Calculated properties

| compound | space group | case | theory | remark | result | measured |
|---|---|---|---|---|---|---|
| ZrTiN | Cmmm | (010) surface, 3.8 Å film | SevenNet-l3i5 (machine-learned potential) | - | specific surface energy 1.75 J/m² | - |
| RuO₂ (ruthenia) | Pa3̄, No. 205 | - | GGA-PBEsol | - | unit-cell edge length a 4.817 Å | a = 4.859 Å (time-of-flight neutron powder diffraction) |
| NbAs2 | C2/m | (010) surface, 3.4 Å film | GGA-PBE | - | average nearest-neighbor distance 2.465 Å; height difference between the highest and lowest nuclei in the film 3.473 Å; shortest interatomic distance 2.441 Å | - |
| Ti2HfCN2 | P-3m1 | neutral C vacancy, 24-atom cell | GGA-PBEsol | - | D(E) averaged from about 0.4 eV below to about 0.4 eV above EF 0.339 states/eV per atom | - |
| Sn₂S₂SeTe | P3m1, No. 156 | gallium substitutional on tin (GaSn) (next to 3 S and 3 Te), (0001) biaxial strain ε∥ = +1% (ordered-cell indexing), 25% Ga | PBE+D3(BJ) | - | mean dopant–neighbour distance over the 6 closest atoms 2.919 Å; volume change per atom 2.080 % | - |
| Bi₂O₂Te (bismuth oxytelluride) | I4/mmm, No. 139 | (101) facet, film thickness 3.8 Å | GGA-PBEsol | - | average nearest-neighbor distance 2.305 Å; height difference between the highest and lowest nuclei in the film 1.928 Å; shortest interatomic distance 2.107 Å | - |
| TiMoS₂Se₂ | P3m1, No. 156 | - | r2SCAN+rVV10 | - | unit-cell edge length a 3.319 Å; cell parameter along the c axis 12.59 Å | - |
| GaS (gallium monosulfide) | R3m, No. 160 | ultrathin sheet, 1 monolayer | PET-MAD-S 1.6+D3(BJ) (machine-learned potential) | - | cleavage energy Ecl 0.30 J/m² | - |
| TiSi | Fm-3m | (110) surface, 9.0 Å film | GGA-PBE | - | average nearest-neighbor distance 2.514 Å; height difference between the highest and lowest nuclei in the film 7.687 Å; shortest interatomic distance 2.451 Å | - |
| tetragonal tin(II) oxide | - | neutral tin interstitial (Snᵢ), oxygen-rich, 32 atoms/cell | MACE-MPA-0 (machine-learned potential) | doubtful: it includes the strain energy of another functional's geometry | defect formation enthalpy ΔHf 6.28 eV | - |
| SnGe₃Si₂N₈ | Pm, No. 6 | neutral tin-on-germanium antisite (SnGe) (site 1 of 3), 28-atom supercell | GGA-PBEsol | - | mean radial shift ⟨Δr⟩ of the defect's first neighbours (negative if inward) 0.132 Å; maximum host-atom displacement 0.185 Å | - |
| NaLiSrGeS₄ | I4̄, No. 82 | - | LDA | - | conduction-band effective mass 0.51 m_e | - |